DFT results

1. TaIr3 (R-3m): PBEsol mean atomic volume 14.6 Å^3/atom [experiment: TaIr3 (Pm-3m): volume = 14.67 Å³/atom (diffraction)]
2. YScCSe (R3m), (11-20) face, film thickness 8.9 Å: HISS ionisation energy 4.34 eV
3. Hf3Zr2S4Se6 (Cm), two-dimensional crystal, 2L: r2SCAN+D3(BJ)+SOC (remark: doubtful) m_e* 0.41 m₀
4. PdGeBi (C2/m), (1 0 0) face, film thickness 8.8 Å: r2SCAN+rVV10 E_vac − E_F 4.38 eV
5. Ag7Cu2 (C2/m): PET-MAD-S 1.6 (machine-learned potential) E_f 0.05 eV atom⁻¹
6. CaMg3 (P6_3/mmc), substitutional Sr on the Ca site, 1 of 12 replaced: r2SCAN+SOC (remark: doubtful: it includes the strain energy of another functional's geometry) ΔE_sub 0.22 eV
7. V4Rh (C2/m), (0 0 1) face, film thickness 10.5 Å: r2SCAN γ_surf 3.02 J/m^2
8. Mg4PdAl (I422), (1 0 0) face, film thickness 6.7 Å: LDA (remark: doubtful: it includes the strain energy of another functional's geometry) γ_surf 1.00 J/m^2
9. PbTe3 (P4/nmm), (1 0 0) face, film thickness 13.4 Å: r2SCAN mean NN distance 2.993 Å, slab thickness d between the centres of the outermost atoms 11.49 Å, min. internuclear distance 2.784 Å
10. Ti3Mo2Pt (P4/mmm), (1 1 0) face, film thickness 4.4 Å: BEEF-vdW (remark: doubtful: it includes the strain energy of another functional's geometry) γ_surf 2.19 J/m^2
11. Rb2PdF3Cl (Amm2): r2SCAN (remark: doubtful) hole effective mass m_h* harmonically averaged over directions 2.083 m₀
12. MgYSc2Zn4 (R-3m), (10-10) face, film thickness 4.1 Å: HSE06 E_vac − E_F 3.38 eV
13. La2Cu4ZnSi3 (C222), substitutional As on the Si site (4-fold site), 1 of 9 replaced: PBEsol DOS within ~0.4 eV of E_F 0.423 states/eV per atom
14. Pt2NiCu3 (I4_1/amd), (0 0 1) face, film thickness 5.5 Å: HSE06 spin polarisation of the electronic states near the Fermi level -27.48 %, max. atomic spin moment m_s 1.522 μ_B
15. Cu5GaAl2 (I4/mmm), (1 0 0) face, film thickness 8.4 Å: HSE06 (remark: doubtful: it includes the strain energy of another functional's geometry) γ_surf 1.08 J/m^2
16. Zr2TaSe4STe (Cm): r2SCAN+D3(BJ) DOS within ~0.4 eV of E_F 0.371 states/eV per atom, Hill-averaged shear modulus G_H 23.25 GPa, Hill-averaged Young's modulus 56.53 GPa, enthalpy of mixing ΔH_mix from the Cm end members Zr2TaSe5Te and Zr2TaS5Te 2.655 meV atom⁻¹, ν (Hill average) 0.216